Relaxed structures from a DFT study of Ag on Ta's site in Ta3N5 (Cmcm)

They can include metastable forms and reference structures, such as a clean host or a free molecule. Learned potentials proposed many of the starting structures, and made any amorphous part.

A periodic cell (AgN50Ta29, charge -4), relaxed in r2SCAN with forces of up to 0.16 eV/Å left:
80
Lattice="0 -10.2616 0 0 0 10.2984 -9.6807 -5.1308 0" pbc="T T T"
N -9.674 -12.103 0.556
Ta -7.794 -11.654 0.637
Ta -3.862 -11.624 0.593
Ta -5.812 -6.489 0.62
Ta -0.019 -1.393 0.571
N -5.76 -12.261 0.687
N -3.912 -7.131 0.707
Ta -1.878 -6.562 0.715
N -7.751 -7.079 0.754
N -1.95 -2 0.752
N -0.139 -9.856 1.119
N -7.753 -9.751 1.218
N -3.88 -9.783 1.23
N -1.937 -4.66 1.233
N -5.817 -4.632 1.233
Ag -8.733 -13.937 2.573
Ta -5.759 -13.29 2.575
N -7.49 -12.26 2.575
Ta -7.768 -8.239 2.576
Ta -3.881 -8.204 2.576
N -5.823 -7.524 2.575
N -2.073 -7.391 2.575
Ta -1.925 -3.128 2.573
N -0.007 -2.459 2.576
N -3.854 -2.41 2.574
N -7.748 -9.751 3.936
N -3.878 -9.782 3.922
N -1.937 -4.658 3.922
N -5.822 -4.632 3.917
N -0.127 -9.858 4.033
N -7.751 -7.08 4.394
N -3.914 -7.131 4.44
Ta -1.881 -6.56 4.437
N -1.952 -1.999 4.396
N -5.76 -12.262 4.461
Ta -7.796 -11.653 4.515
Ta -5.815 -6.487 4.534
N -9.676 -12.103 4.589
Ta -3.864 -11.623 4.561
Ta -0.022 -1.395 4.585
Ta -0.028 -8.919 5.711
Ta -7.743 -8.921 5.769
Ta -3.884 -8.879 5.763
Ta -5.809 -3.751 5.766
Ta -1.947 -3.824 5.769
N -7.744 -13.434 5.918
N -5.82 -8.295 5.925
N -1.953 -8.309 5.911
N -3.861 -3.186 5.936
N -0.004 -3.22 5.923
N -7.665 -10.733 6.403
N -3.867 -10.747 6.385
N -5.803 -5.614 6.377
N -2.018 -5.631 6.384
N -0.013 -0.504 6.433
N -5.8 -12.976 7.725
Ta -7.746 -12.283 7.726
N -3.886 -7.861 7.726
N -7.74 -7.812 7.724
N -0.006 -7.756 7.724
Ta -9.675 -7.172 7.726
Ta -5.81 -7.157 7.727
Ta -1.918 -7.143 7.726
N -1.94 -2.707 7.725
Ta -3.846 -2.038 7.727
N -7.657 -10.732 9.045
N -9.679 -5.637 9.021
N -3.863 -10.748 9.063
N -5.807 -5.615 9.071
N -2.017 -5.631 9.065
N -7.744 -13.434 9.534
N -5.821 -8.296 9.528
N -1.954 -8.309 9.539
N -3.861 -3.188 9.515
N -0.005 -3.222 9.527
Ta -7.746 -8.92 9.684
Ta -3.886 -8.878 9.685
Ta -0.03 -8.917 9.736
Ta -5.81 -3.751 9.681
Ta -1.948 -3.824 9.682

A periodic cell (AgN50Ta29, charge -2), relaxed in r2SCAN with forces of up to 0.19 eV/Å left:
80
Lattice="0 -10.2616 0 0 0 10.2984 -9.6807 -5.1308 0" pbc="T T T"
Ta -3.853 -11.609 0.607
Ta -9.679 -6.532 0.576
Ta -5.821 -6.478 0.61
N -5.769 -12.23 0.699
Ta -7.738 -11.662 0.673
N -7.746 -7.114 0.75
N -3.915 -7.107 0.687
Ta -1.94 -6.535 0.677
N -0.002 -7.121 0.793
N -1.933 -1.975 0.753
N -9.671 -14.959 1.146
N -7.738 -9.778 1.223
N -3.866 -9.763 1.223
N -5.821 -4.629 1.221
N -1.946 -4.645 1.223
N -7.54 -12.463 2.574
Ag -0.004 -8.477 2.572
Ta -7.761 -8.242 2.57
Ta -3.921 -8.203 2.574
N -5.833 -7.504 2.572
N -2.163 -7.322 2.573
Ta -5.777 -3.069 2.574
Ta -1.94 -3.113 2.571
N -0.003 -2.467 2.571
N -3.853 -2.386 2.571
N -7.717 -9.776 3.918
N -3.863 -9.764 3.925
N -5.818 -4.631 3.926
N -1.959 -4.644 3.922
N -9.67 -14.962 3.996
N -5.769 -12.231 4.446
N -7.748 -7.115 4.39
N -0.005 -7.12 4.354
N -1.935 -1.977 4.389
Ta -7.738 -11.658 4.473
Ta -3.855 -11.609 4.542
N -3.917 -7.109 4.457
Ta -5.826 -6.478 4.538
Ta -1.943 -6.529 4.473
Ta -0.002 -1.403 4.571
Ta -9.679 -14.019 5.748
Ta -7.737 -8.923 5.758
Ta -3.874 -8.876 5.769
Ta -1.94 -3.795 5.761
Ta -5.805 -3.746 5.768
N -7.738 -13.418 5.902
N -9.675 -8.312 5.91
N -5.818 -8.308 5.932
N -1.933 -8.286 5.905
N -3.855 -3.178 5.928
N -7.768 -10.753 6.373
N -3.854 -10.741 6.379
N -9.679 -5.621 6.391
N -5.825 -5.609 6.378
N -1.92 -5.621 6.376
N -9.673 -12.944 7.719
N -5.798 -12.948 7.721
Ta -7.738 -12.274 7.721
Ta -3.84 -12.286 7.724
N -7.745 -7.829 7.722
N -3.868 -7.822 7.724
Ta -9.666 -7.157 7.721
Ta -5.811 -7.155 7.725
Ta -1.911 -7.144 7.724
N -1.921 -2.697 7.722
N -7.748 -10.753 9.065
N -3.847 -10.741 9.063
N -9.676 -5.621 9.051
N -5.821 -5.609 9.063
N -1.927 -5.62 9.065
N -7.74 -13.417 9.541
N -9.677 -8.31 9.538
N -5.818 -8.308 9.518
N -1.932 -8.285 9.543
N -3.857 -3.18 9.52
Ta -7.741 -8.922 9.68
Ta -3.875 -8.876 9.674
Ta 0.001 -8.892 9.691
Ta -1.941 -3.794 9.682
Ta -5.809 -3.747 9.675

A periodic cell (AgN50Ta29, charge -2, atomic moments summing to 1.7 μB), relaxed in r2SCAN with forces of up to 0.17 eV/Å left:
80
Lattice="0 -10.2616 0 0 0 10.2984 -9.6807 -5.1308 0" pbc="T T T"
Ta -3.859 -11.626 0.608
Ta -9.678 -6.511 0.593
Ta -5.814 -6.491 0.611
N -5.778 -12.246 0.724
Ta -7.748 -11.651 0.657
N -3.907 -7.118 0.719
N -0.001 -7.017 0.672
Ta -1.927 -6.522 0.656
N -7.743 -7.11 0.752
N -1.936 -1.97 0.754
N -9.675 -14.945 1.123
N -7.73 -9.776 1.227
N -3.879 -9.778 1.225
N -5.81 -4.643 1.225
N -1.958 -4.642 1.225
N -7.621 -12.529 2.574
Ag -0.014 -8.323 2.572
Ta -7.764 -8.241 2.57
Ta -3.914 -8.235 2.574
N -5.821 -7.538 2.572
N -2.077 -7.385 2.573
Ta -5.788 -3.098 2.573
Ta -1.941 -3.111 2.571
N -3.864 -2.409 2.571
N -0.004 -2.449 2.571
N -7.712 -9.774 3.918
N -3.874 -9.777 3.921
N -5.811 -4.645 3.922
N -1.968 -4.64 3.921
N -9.676 -14.943 4.022
N -5.777 -12.246 4.418
N -7.745 -7.109 4.388
N -3.909 -7.119 4.423
N -1.938 -1.971 4.387
Ta -7.75 -11.649 4.494
Ta -3.861 -11.624 4.541
N -0.003 -7.01 4.474
Ta -5.818 -6.492 4.536
Ta -1.929 -6.517 4.493
Ta -0.001 -1.38 4.556
Ta -9.679 -14.05 5.768
Ta -7.737 -8.916 5.757
Ta -3.871 -8.883 5.766
Ta -5.807 -3.753 5.766
Ta -1.94 -3.786 5.761
N -7.735 -13.424 5.908
N -9.676 -8.319 5.908
N -5.811 -8.303 5.923
N -1.936 -8.292 5.909
N -3.861 -3.169 5.921
N -7.724 -10.745 6.38
N -3.861 -10.744 6.377
N -9.68 -5.631 6.413
N -5.813 -5.614 6.375
N -1.959 -5.613 6.381
N -5.794 -12.965 7.722
N -9.672 -12.917 7.721
Ta -7.732 -12.274 7.723
Ta -3.844 -12.287 7.724
N -7.735 -7.836 7.722
N -3.87 -7.836 7.723
Ta -9.664 -7.18 7.722
Ta -5.804 -7.158 7.723
Ta -1.916 -7.144 7.723
N -1.93 -2.703 7.722
N -9.674 -5.634 9.03
N -7.709 -10.747 9.064
N -3.853 -10.745 9.066
N -5.814 -5.615 9.066
N -1.963 -5.614 9.062
N -7.737 -13.425 9.536
N -9.677 -8.322 9.537
N -5.81 -8.304 9.525
N -1.935 -8.292 9.536
N -3.863 -3.172 9.526
Ta -7.74 -8.915 9.682
Ta -3.873 -8.884 9.675
Ta 0.001 -8.921 9.672
Ta -5.811 -3.754 9.676
Ta -1.942 -3.786 9.68

A periodic cell (AgN50Ta29), relaxed in r2SCAN with forces of up to 0.27 eV/Å left:
80
Lattice="0 -10.2616 0 0 0 10.2984 -9.6807 -5.1308 0" pbc="T T T"
Ta -7.724 -11.641 0.645
Ta -3.861 -11.636 0.61
Ta -5.814 -6.498 0.61
Ta -1.95 -6.508 0.648
Ta 0.001 -1.37 0.612
N -5.794 -12.231 0.75
N -7.745 -7.11 0.755
N -3.892 -7.103 0.754
N -0.002 -7.083 0.815
N -1.936 -1.967 0.758
N -9.676 -14.906 1.15
N -7.726 -9.778 1.228
N -3.886 -9.785 1.218
N -5.807 -4.649 1.218
N -1.956 -4.642 1.225
N -7.662 -12.632 2.574
Ta -3.925 -8.283 2.574
Ag -0.017 -8.334 2.571
Ta -7.757 -8.244 2.568
N -5.82 -7.564 2.572
N -2.03 -7.474 2.568
Ta -5.787 -3.144 2.572
Ta -1.949 -3.111 2.574
N -3.867 -2.422 2.571
N -0.006 -2.431 2.572
N -7.698 -9.776 3.918
N -3.874 -9.785 3.928
N -5.806 -4.651 3.93
N -1.973 -4.641 3.92
N -9.672 -14.905 3.995
N -0.005 -7.077 4.336
N -5.793 -12.233 4.39
N -7.747 -7.108 4.386
N -3.893 -7.106 4.391
N -1.937 -1.971 4.385
Ta -7.729 -11.639 4.5
Ta -3.865 -11.636 4.538
Ta -5.817 -6.501 4.535
Ta -1.952 -6.504 4.501
Ta -0.002 -1.371 4.535
Ta -7.738 -8.899 5.752
Ta -3.864 -8.888 5.773
Ta 0.001 -8.901 5.786
Ta -5.811 -3.759 5.774
Ta -1.936 -3.77 5.759
N -7.738 -13.411 5.908
N -9.676 -8.281 5.896
N -5.804 -8.298 5.915
N -1.933 -8.278 5.908
N -3.865 -3.165 5.916
N -7.785 -10.746 6.364
N -3.859 -10.743 6.375
N -5.817 -5.613 6.376
N -1.898 -5.614 6.365
N 0 -0.485 6.387
N -9.673 -12.942 7.722
N -5.798 -12.948 7.723
Ta -7.736 -12.268 7.719
Ta -3.848 -12.278 7.722
N -7.738 -7.84 7.723
N -3.865 -7.821 7.723
Ta -9.664 -7.163 7.722
Ta -5.799 -7.152 7.723
Ta -1.915 -7.14 7.725
N -1.922 -2.708 7.723
N -7.768 -10.746 9.08
N -3.845 -10.743 9.066
N -9.672 -5.617 9.055
N -5.818 -5.612 9.067
N -1.917 -5.612 9.074
N -7.741 -13.413 9.536
N -9.676 -8.287 9.549
N -5.803 -8.298 9.534
N -1.931 -8.275 9.541
N -3.868 -3.167 9.533
Ta -9.678 -14.032 9.655
Ta -7.742 -8.896 9.685
Ta -3.866 -8.89 9.669
Ta -5.816 -3.754 9.666
Ta -1.939 -3.768 9.683

A periodic cell (AgN50Ta29, charge -3, atomic moments summing to 0.9 μB), relaxed in r2SCAN with forces of up to 0.23 eV/Å left:
80
Lattice="0 -10.2616 0 0 0 10.2984 -9.6807 -5.1308 0" pbc="T T T"
Ta -3.859 -11.615 0.607
Ta -9.678 -6.527 0.575
Ta -5.815 -6.483 0.611
N -5.767 -12.242 0.701
Ta -7.761 -11.66 0.668
N -7.743 -7.113 0.747
N -3.917 -7.117 0.691
N -0.001 -7.025 0.658
Ta -1.914 -6.533 0.67
N -1.935 -1.975 0.751
N -9.674 -14.968 1.117
N -7.74 -9.774 1.226
N -3.868 -9.767 1.228
N -5.819 -4.634 1.226
N -1.951 -4.643 1.225
Ta -5.784 -13.326 2.573
N -7.559 -12.457 2.574
Ag -0.01 -8.426 2.575
Ta -7.767 -8.241 2.571
Ta -3.913 -8.199 2.574
N -5.83 -7.512 2.572
N -2.141 -7.321 2.573
Ta -1.937 -3.113 2.57
N -0.004 -2.457 2.571
N -3.856 -2.391 2.571
N -7.725 -9.773 3.919
N -3.865 -9.768 3.919
N -5.818 -4.635 3.92
N -1.957 -4.641 3.921
N -9.673 -14.97 4.028
N -5.766 -12.242 4.441
N -7.745 -7.113 4.393
N -1.937 -1.977 4.391
Ta -7.762 -11.658 4.481
Ta -3.86 -11.614 4.542
N -3.919 -7.119 4.451
N -0.003 -7.021 4.484
Ta -5.818 -6.483 4.537
Ta -1.917 -6.528 4.478
Ta 0 -1.399 4.574
Ta -7.736 -8.927 5.76
Ta -3.874 -8.877 5.763
Ta 0.001 -8.914 5.752
Ta -1.943 -3.798 5.763
Ta -5.806 -3.748 5.761
N -7.736 -13.425 5.905
N -9.676 -8.334 5.914
N -5.816 -8.306 5.93
N -1.935 -8.296 5.907
N -3.857 -3.174 5.926
N -7.707 -10.748 6.383
N -3.861 -10.743 6.378
N -5.814 -5.611 6.376
N -1.978 -5.618 6.384
N 0 -0.501 6.418
N -5.795 -12.966 7.721
N -9.672 -12.908 7.721
Ta -7.732 -12.275 7.722
Ta -3.843 -12.289 7.724
N -7.737 -7.831 7.722
N -3.871 -7.838 7.723
Ta -9.665 -7.178 7.723
Ta -5.807 -7.158 7.724
Ta -1.915 -7.144 7.723
N -1.93 -2.7 7.721
N -9.676 -5.634 9.026
N -7.692 -10.749 9.059
N -3.856 -10.743 9.063
N -5.811 -5.612 9.065
N -1.976 -5.618 9.06
N -7.737 -13.426 9.538
N -9.678 -8.335 9.531
N -5.816 -8.306 9.518
N -1.936 -8.296 9.538
N -3.858 -3.176 9.521
Ta -7.739 -8.926 9.681
Ta -3.876 -8.878 9.679
Ta 0 -8.914 9.688
Ta -1.944 -3.798 9.68
Ta -5.808 -3.749 9.681

A periodic cell (AgN50Ta29, charge -1, atomic moments summing to 0.8 μB), relaxed in r2SCAN with forces of up to 0.23 eV/Å left:
80
Lattice="0 -10.2616 0 0 0 10.2984 -9.6807 -5.1308 0" pbc="T T T"
Ta -3.856 -11.621 0.608
Ta -9.679 -6.518 0.591
Ta -5.819 -6.484 0.61
N -5.78 -12.234 0.72
Ta -7.733 -11.655 0.662
N -3.905 -7.107 0.72
Ta -1.944 -6.522 0.66
N -7.744 -7.11 0.755
N -0.004 -7.105 0.8
N -1.934 -1.971 0.756
N -9.675 -14.937 1.147
N -7.732 -9.778 1.224
N -3.879 -9.774 1.221
N -5.812 -4.637 1.222
N -1.952 -4.643 1.223
N -7.598 -12.531 2.574
Ag -0.017 -8.416 2.572
Ta -7.76 -8.243 2.569
Ta -3.924 -8.242 2.574
N -5.823 -7.537 2.572
N -2.097 -7.383 2.571
Ta -5.78 -3.102 2.574
Ta -1.943 -3.113 2.572
N -0.005 -2.457 2.571
N -3.862 -2.403 2.571
N -7.708 -9.777 3.919
N -3.871 -9.773 3.924
N -5.811 -4.64 3.927
N -1.966 -4.642 3.922
N -9.676 -14.936 3.996
N -0.006 -7.104 4.349
N -5.78 -12.234 4.423
N -7.747 -7.11 4.386
N -3.906 -7.108 4.424
N -1.937 -1.972 4.386
Ta -7.734 -11.651 4.485
Ta -3.858 -11.619 4.541
Ta -5.823 -6.486 4.537
Ta -1.945 -6.518 4.49
Ta -0.002 -1.388 4.556
Ta -9.678 -14.027 5.769
Ta -7.737 -8.914 5.755
Ta -3.87 -8.88 5.771
Ta -1.937 -3.784 5.759
Ta -5.807 -3.748 5.773
N -7.739 -13.415 5.903
N -9.674 -8.298 5.904
N -5.811 -8.304 5.923
N -1.933 -8.28 5.906
N -3.858 -3.173 5.923
N -7.777 -10.749 6.37
N -3.856 -10.741 6.377
N -9.679 -5.62 6.389
N -5.82 -5.609 6.376
N -1.907 -5.616 6.374
N -9.673 -12.946 7.72
N -5.799 -12.949 7.722
Ta -7.737 -12.27 7.721
Ta -3.84 -12.282 7.724
N -7.741 -7.832 7.722
N -3.866 -7.823 7.723
Ta -9.664 -7.162 7.722
Ta -5.808 -7.153 7.723
Ta -1.914 -7.141 7.723
N -1.921 -2.698 7.723
N -7.758 -10.749 9.07
N -3.844 -10.741 9.065
N -9.673 -5.62 9.052
N -5.821 -5.611 9.065
N -1.92 -5.615 9.067
N -7.742 -13.414 9.54
N -9.675 -8.3 9.543
N -5.811 -8.304 9.525
N -1.932 -8.279 9.542
N -3.862 -3.175 9.525
Ta -9.679 -14.029 9.672
Ta -7.741 -8.913 9.682
Ta -3.872 -8.881 9.67
Ta -1.94 -3.782 9.682
Ta -5.811 -3.749 9.671

A periodic cell (AgN50Ta29, charge +2), relaxed in r2SCAN with forces of up to 0.34 eV/Å left:
80
Lattice="0 -10.2616 0 0 0 10.2984 -9.6807 -5.1308 0" pbc="T T T"
Ta -9.632 -6.744 0.509
Ta -1.918 -6.416 0.458
Ta -3.907 -11.676 0.605
N -0.048 -7.166 0.555
Ta -5.768 -6.474 0.615
N -5.809 -12.269 0.709
Ta -7.752 -11.656 0.686
N -1.966 -2.013 0.739
N -7.694 -7.006 0.822
N -3.749 -7.111 0.946
N -7.81 -9.765 1.219
N -4.03 -9.832 1.192
N -5.787 -4.643 1.235
N -1.876 -4.648 1.226
N -0.947 -10.04 1.649
N -1.712 -9.359 2.103
N -7.591 -12.452 2.591
Ta -7.825 -8.266 2.615
Ta -4.102 -8.304 2.569
N -5.871 -7.685 2.578
Ag -0.184 -7.533 2.632
Ta -5.801 -3.085 2.59
Ta -1.948 -3.115 2.6
N -3.864 -2.407 2.579
N -0.021 -2.394 2.579
N -3.88 -9.809 3.935
N -5.805 -4.64 3.921
N -9.518 -14.923 3.998
N -7.782 -9.751 3.953
N -1.927 -4.605 3.958
N -3.78 -7.096 4.198
N -5.767 -12.255 4.444
N -7.702 -7.066 4.386
N -1.901 -1.958 4.411
Ta -3.857 -11.65 4.542
Ta -7.735 -11.626 4.497
Ta -5.771 -6.472 4.548
N -0.041 -6.902 4.637
Ta -9.621 -6.454 4.572
Ta -1.94 -6.387 4.72
Ta -9.652 -14.001 5.648
Ta -3.853 -8.92 5.742
Ta -7.685 -8.876 5.785
Ta -5.798 -3.725 5.754
Ta -1.909 -3.647 5.783
N -7.724 -13.396 5.91
N -5.764 -8.257 5.881
N -1.946 -8.272 5.942
N -3.84 -3.136 5.933
N -9.629 -8.241 5.969
N -7.597 -10.704 6.389
N -3.85 -10.73 6.384
N -5.737 -5.605 6.362
N -2.007 -5.529 6.445
N -9.68 -5.549 6.484
N -5.775 -12.955 7.72
N -9.663 -12.852 7.711
Ta -3.837 -12.261 7.712
Ta -7.64 -12.213 7.686
N -3.9 -7.843 7.721
Ta -2.023 -7.151 7.698
Ta -9.616 -7.072 7.685
Ta -5.778 -7.108 7.721
N -7.703 -7.789 7.755
N -1.885 -2.659 7.764
N -1.996 -5.562 9.03
N -3.839 -10.754 9.055
N -7.632 -10.73 9.072
N -5.734 -5.617 9.095
N -9.645 -5.517 9.295
Ta -9.67 -13.815 9.397
N -7.718 -13.415 9.529
N -1.982 -8.299 9.468
N -3.87 -3.167 9.512
N -9.631 -8.262 9.585
N -5.771 -8.263 9.584
Ta -7.654 -8.931 9.675
Ta -3.878 -8.944 9.677
Ta -5.817 -3.744 9.685
Ta -1.975 -3.687 9.672

A periodic cell (AgN50Ta29, charge +1, atomic moments summing to 0.7 μB), relaxed in r2SCAN with forces of up to 0.47 eV/Å left:
80
Lattice="0 -10.2616 0 0 0 10.2984 -9.6807 -5.1308 0" pbc="T T T"
Ta -9.635 -6.657 0.523
Ta -1.916 -6.423 0.47
Ta -3.903 -11.672 0.615
N -0.04 -7.119 0.553
Ta -5.769 -6.474 0.618
N -5.805 -12.269 0.712
Ta -7.766 -11.658 0.698
N -1.96 -2.019 0.748
N -7.706 -6.993 0.84
N -3.768 -7.108 0.93
N -7.804 -9.763 1.226
N -4.06 -9.827 1.189
N -1.889 -4.651 1.243
N -5.778 -4.644 1.241
N -0.812 -9.898 1.354
N -1.634 -9.332 1.951
N -7.595 -12.468 2.593
Ta -7.825 -8.259 2.613
Ta -4.072 -8.31 2.56
N -5.852 -7.693 2.58
Ta -5.803 -3.085 2.593
Ta -1.946 -3.11 2.6
N -3.868 -2.397 2.586
N -0.024 -2.407 2.59
Ag -0.256 -7.573 2.664
N -3.898 -9.81 3.941
N -5.804 -4.644 3.928
N -9.549 -14.92 3.985
N -7.773 -9.757 3.952
N -1.927 -4.606 3.967
N -3.776 -7.1 4.207
N -7.702 -7.061 4.379
N -1.913 -1.96 4.42
N -5.774 -12.261 4.455
Ta -7.746 -11.634 4.496
Ta -3.864 -11.649 4.549
Ta -5.769 -6.481 4.547
Ta -9.632 -6.453 4.555
N -0.037 -6.895 4.66
Ta -1.94 -6.387 4.731
Ta -9.663 -14.015 5.65
Ta -3.855 -8.924 5.745
Ta -7.692 -8.888 5.783
Ta -5.806 -3.728 5.762
Ta -1.905 -3.646 5.793
N -7.735 -13.407 5.919
N -5.766 -8.261 5.883
N -3.846 -3.139 5.946
N -9.627 -8.257 5.953
N -1.948 -8.276 5.953
N -7.609 -10.713 6.397
N -3.85 -10.733 6.394
N -5.738 -5.61 6.365
N -2.007 -5.529 6.456
N -0.008 -0.436 6.457
N -5.785 -12.955 7.732
N -9.669 -12.875 7.748
Ta -3.837 -12.271 7.723
Ta -7.665 -12.226 7.701
N -3.901 -7.844 7.727
Ta -1.999 -7.161 7.72
Ta -9.612 -7.076 7.696
Ta -5.778 -7.116 7.725
N -7.707 -7.803 7.753
N -1.88 -2.661 7.766
N -1.976 -5.564 9.043
N -3.828 -10.753 9.06
N -7.656 -10.73 9.075
N -5.742 -5.617 9.096
N -9.587 -5.549 9.199
Ta -9.672 -13.853 9.462
N -1.985 -8.295 9.474
N -3.864 -3.164 9.518
N -7.721 -13.421 9.553
N -5.786 -8.263 9.588
N -9.637 -8.244 9.609
Ta -7.68 -8.929 9.682
Ta -3.888 -8.937 9.677
Ta -5.811 -3.741 9.689
Ta -1.953 -3.682 9.697

A periodic cell (AgN50Ta29, charge -4), relaxed in r2SCAN with forces of up to 0.20 eV/Å left:
80
Lattice="0 -10.2616 0 0 0 10.2984 -9.6807 -5.1308 0" pbc="T T T"
Ta -7.745 -11.633 0.631
Ta -3.855 -11.641 0.637
Ta -9.673 -6.479 0.606
Ta -5.801 -6.507 0.633
Ta -1.909 -6.526 0.614
N -9.672 -12.201 0.725
N -5.796 -12.226 0.763
N -7.745 -7.087 0.761
N -3.876 -7.113 0.76
N -1.924 -1.97 0.76
N -9.677 -14.887 1.145
N -7.773 -9.776 1.245
N -3.905 -9.783 1.232
N -5.78 -4.654 1.235
N -1.935 -4.686 1.244
N -3.852 -2.43 2.542
N -7.712 -12.698 2.559
Ta -0.006 -8.269 2.649
Ta -7.778 -8.236 2.603
Ta -3.891 -8.237 2.582
N -1.955 -7.607 2.569
N -5.827 -7.539 2.576
Ta -5.797 -3.103 2.577
Ta -1.932 -3.146 2.582
N -0.006 -2.466 2.559
N -0.012 -9.802 3.763
N -3.859 -9.766 3.924
N -7.662 -9.739 3.931
N -1.999 -4.676 3.922
N -5.783 -4.636 3.927
N -9.656 -12.024 4.226
N -5.758 -12.204 4.332
N -1.95 -2.002 4.346
N -3.897 -7.088 4.363
N -7.777 -7.039 4.409
Ta -7.754 -11.652 4.545
Ta -3.846 -11.608 4.546
Ta -0.048 -1.247 4.541
Ta -1.891 -6.588 4.582
Ta -5.823 -6.486 4.555
Ta -7.747 -8.879 5.749
Ta -1.933 -3.799 5.714
Ta -3.832 -8.846 5.774
Ta -5.786 -3.718 5.757
N -7.6 -13.228 5.884
N -5.792 -8.25 5.909
N -1.975 -8.201 5.915
N -3.86 -3.133 5.911
N -0.003 -3.366 5.957
Ag -9.264 -14.382 6.379
N -7.673 -10.691 6.392
N -3.845 -10.734 6.379
N -5.817 -5.587 6.388
N -1.973 -5.609 6.394
N -0.487 -0.798 6.366
Ta -3.844 -12.283 7.731
Ta -7.717 -12.232 7.699
N -7.737 -7.824 7.739
Ta -1.901 -7.172 7.673
Ta -5.81 -7.148 7.725
Ta -0.048 -2.101 7.689
N -5.751 -12.974 7.77
N -3.902 -7.854 7.76
N -1.972 -2.813 7.766
N -9.651 -12.666 7.934
N -9.632 -5.645 9.046
N -7.63 -10.721 9.094
N -3.855 -10.746 9.075
N -5.798 -5.611 9.078
N -2.014 -5.635 9.089
N -1.941 -8.339 9.531
Ta -9.661 -14.024 9.625
N -7.708 -13.423 9.55
N -5.814 -8.278 9.56
N -0.007 -3.215 9.578
N -3.863 -3.149 9.588
Ta -7.749 -8.884 9.694
Ta -3.874 -8.891 9.673
Ta -5.799 -3.758 9.68
Ta -1.947 -3.797 9.683

A periodic cell (AgN50Ta29, charge -2), relaxed in r2SCAN with forces of up to 0.20 eV/Å left:
80
Lattice="0 -10.2616 0 0 0 10.2984 -9.6807 -5.1308 0" pbc="T T T"
Ta -7.732 -11.63 0.617
Ta -3.859 -11.627 0.632
Ta -9.674 -6.491 0.588
Ta -5.814 -6.497 0.632
Ta -1.94 -6.499 0.623
N -0.001 -7.081 0.731
N -5.799 -12.226 0.765
N -7.752 -7.086 0.768
N -3.883 -7.095 0.765
N -1.93 -1.959 0.77
N -7.747 -9.786 1.23
N -3.89 -9.777 1.239
N -0.006 -9.769 1.169
N -1.941 -4.654 1.232
N -5.794 -4.644 1.238
Ta -0.013 -8.239 2.539
N -0.004 -2.515 2.535
N -7.744 -12.677 2.576
Ta -7.768 -8.274 2.575
Ta -3.892 -8.237 2.571
N -5.819 -7.574 2.568
N -1.945 -7.55 2.574
Ta -5.817 -3.105 2.576
Ta -1.938 -3.136 2.575
N -3.872 -2.436 2.571
N -9.67 -15.037 3.604
N -7.77 -9.809 3.934
N -3.86 -9.771 3.933
N -1.911 -4.678 3.934
N -5.818 -4.638 3.934
N -5.789 -12.215 4.375
N -0.003 -7.175 4.397
N -7.744 -7.106 4.364
N -3.896 -7.082 4.371
N -1.935 -1.977 4.368
Ta -3.847 -11.625 4.538
Ta -9.675 -6.478 4.487
Ta -5.828 -6.49 4.543
Ta -7.727 -11.685 4.587
Ta -1.957 -6.549 4.591
Ag -0.013 -8.975 5.577
Ta -7.75 -8.91 5.748
Ta -1.921 -3.775 5.746
Ta -3.878 -8.88 5.778
Ta -5.799 -3.745 5.786
N -9.672 -8.348 5.908
N -5.818 -8.272 5.913
N -3.851 -3.144 5.913
N -7.65 -13.344 5.963
N -2.033 -8.204 5.972
N -0.004 -0.594 6.294
N -7.7 -10.729 6.402
N -3.854 -10.742 6.382
N -5.816 -5.61 6.382
N -1.966 -5.594 6.402
Ta -7.736 -12.288 7.724
Ta -3.845 -12.277 7.725
N -7.743 -7.846 7.744
Ta -1.92 -7.153 7.735
Ta -9.672 -7.127 7.703
Ta -5.813 -7.145 7.729
N -1.922 -2.707 7.739
N -5.758 -12.974 7.762
N -3.913 -7.844 7.771
N -9.674 -12.757 7.911
N -9.668 -5.601 9.039
N -7.7 -10.734 9.085
N -3.87 -10.742 9.082
N -5.802 -5.612 9.081
N -1.977 -5.603 9.089
N 0 -3.154 9.548
N -7.714 -13.429 9.559
Ta -0.003 -8.855 9.621
N -5.824 -8.281 9.57
N -1.96 -8.303 9.556
N -3.853 -3.148 9.565
Ta -7.75 -8.889 9.671
Ta -3.894 -8.887 9.675
Ta -5.795 -3.757 9.676
Ta -1.937 -3.76 9.675
